HgIn₂Se₄ (space group I4̄2m, #121); HSE; calculated smallest direct band-gap energy Eg,dir 1.37 eV [measured: HgIn2Se4 (I-4): band gap = 1.45 eV]
Zn₂ZrTiN₄ (space group Pc, #7); HSE06+D3; calculated smallest direct band-gap energy Eg,dir 2.83 eV; crystal density 6.09 g cm⁻³; formation energy ΔEcp relative to the most competing phases 24 meV/atom
PrP₅ (space group P2₁/m, #11); HSE (remark: 4f levels left out); calculated smallest direct band-gap energy Eg,dir 1.43 eV
La2GeI2 (space group R-3m); HSE; calculated smallest direct band-gap energy Eg,dir 0.76 eV
Cs2PdCl2F2 (space group Cmmm); HSE; calculated smallest direct band-gap energy Eg,dir 3.49 eV
CsCaP (space group P4/nmm, #129); HSE; calculated smallest direct band-gap energy Eg,dir 2.62 eV
Be₉H₄O₇ (space group I4̄m2, #119); HSE; calculated smallest direct band-gap energy Eg,dir 7.38 eV
Nb3Cl7 (space group I4/m); r2SCAN+rVV10; calculated smallest direct band-gap energy Eg,dir 0.95 eV